Calculated properties

DFT (LDA) predicts that monoclinic Ge2 N6 Si1 Sn3 (space group C2/m, no. 12) (remark: doubtful: it includes the strain energy of another functional's geometry) has an energy of formation of -0.18 eV/atom.

CHGNet 0.3.0 (machine-learned potential) predicts that rhombohedral Cd1 Mg2 Se8 Zn5 (space group R3m, no. 160) has a volume of 25.2 Å³/atom.

When unstrained Bi2Se3 (R-3m) is measured, a = 4.138 Å and the density is 7500 kg/m³. PBE+D3(BJ) predicts that rhombohedral bismuth(III) selenide (space group R-3m, no. 166) (+1.6% (0001) biaxial strain) has a lattice constant a of 4.211 Å, a lattice constant c of 27.91 Å, a density of 7.610 g/cm³, a mean distance to the nearest neighbour of 2.919 Å, a shortest distance from Se to its first shell of neighbours of 2.878 Å and a longest distance from Se to its first shell of neighbours of 3.082 Å.

DFT-r2SCAN gives In2NAs (space group R3m) a density of states within about 0.2 eV of the Fermi level of 0.165 states/eV per atom and a mean Fermi velocity of 3.939 10⁵ m/s.

GLLB-SC gives trigonal Be1 S4 Zn3 (space group P3m1, no. 156) a mean electron mass of 0.24 m_e.

DFT (LDA) predicts that monoclinic Cd1 Ge2 O7 Sn1 (space group C2, no. 5) has a mean electron mass of 0.24 m_e.

PBE0 predicts that orthorhombic Al1 Ga1 N4 Sc2 (space group Imm2, no. 44) has a calculated band gap of 2.59 eV.

DFT (LDA) gives orthorhombic Ga1 In1 Mg1 O4 (space group Imma, no. 74) a hole mass (harmonic mean over directions) of 1.306 m_e.

SevenNet-0 (machine-learned potential) gives BaGd (space group Pm-3m) (-2% biaxial strain in the (001) plane) an energy relative to the unstrained cell of -4.598 meV/atom and a mean in-plane stress, positive in tension of 0.606 GPa.

DFT-PBE gives a sheet of WMoTe4 (+2% biaxial strain in its plane) an electron affinity of 3.94 eV.

DFT-PBEsol gives orthorhombic ordered Hf0.5Zr0.5B (space group Pmc21, no. 26) a volume of 13.0 Å³/atom.

DFT-PBEsol predicts that orthorhombic ordered W0.5Mo0.5O3 (space group Pmm2, no. 25) (+1% (010) biaxial strain) has a lattice constant a of 3.807 Å, a lattice constant b of 7.471 Å, a lattice constant c of 3.984 Å, a density of 5.506 g/cm³, a mean distance to the nearest neighbour of 1.822 Å and a shortest distance from Mo to its first shell of neighbours of 1.718 Å.

DFT-r2SCAN predicts that cubic aluminum phosphide has a mean electron mass of 0.32 m_e.

PET-OMat-S (machine-learned potential) predicts that hexagonal Co1 N2 Ta1 (space group P-6m2, no. 187) has a lowest optical phonon at the zone centre (negative if imaginary) of -35.08 cm⁻¹.

rev-vdW-DF2 predicts that monoclinic Cd1 Mg2 Se8 Sn5 (space group Pm, no. 6) has a mean electron mass of 0.26 m_e.

DFT-PBEsol gives cubic Mn1 O6 Sr2 Ti1 (space group Fm-3m, no. 225) (remark: not the ground state) a volume of 11.3 Å³/atom.

As measured, Mo0.25W0.75S2 (alloy, P63/mmc) has an optical gap of 1.9 eV (1 layer, reflectance contrast at room temperature). DFT-HSE06 predicts that W3MoS8 (space group P-6m2) (+1% uniaxial strain along [1-100], other dimensions held) has a calculated band gap of 1.37 eV.

DFT-PBE gives trigonal N4 Nb1 Sc2 Ta1 (space group P3m1, no. 156) (ordered P3m1 structure with 30% unlike-atom pairs) a density of 7.949 g/cm³, a mean distance to the nearest neighbour of 2.206 Å, a lattice constant a of 3.088 Å and a lattice constant c of 21.24 Å.

DFT-PBE predicts that a nanosheet of Cr1 O6 W1 (constrained to the WMoO6 lattice) (remark: doubtful) has a calculated smallest direct gap of 1.085 eV.

DFT-PBE gives monoclinic ordered Zr0.25Ti0.75O2 (space group Cm, no. 8) (-2% (100) biaxial strain) (remark: doubtful) a mean electron mass of 1.87 m_e.

Experimentally, IrS2 (orthorhombic, Pnma) has a density of 8.43 g/cm³. PBE+D3(BJ) predicts that pyrite-type iridium disulfide has a density of 9.250 g/cm³, a mean distance to the nearest neighbour of 2.347 Å, a lattice constant a of 5.688 Å and a shortest distance from Ir to another atom of 2.347 Å.

DFT-PBE gives BaZrO2 (space group R3m) (-1% uniaxial strain along [0001]) (remark: doubtful) a density of states within about 0.2 eV of the Fermi level of 0.270 states/eV per atom.

GW (G₀W₀@PBE) gives tetragonal ordered RbBr0.5I0.5 (space group P4/mmm, no. 123) a calculated band gap of 5.20 eV.

As measured, PbTiO3 (tetragonal perovskite, P4mm) has a highest zone-centre phonon of 626.8 cm⁻¹ (ceramic, 300 K, unpolarised Raman). DFT-PBE predicts that cubic perovskite PTO (remark: without LO-TO splitting) has a top optical phonon of 463 cm-1.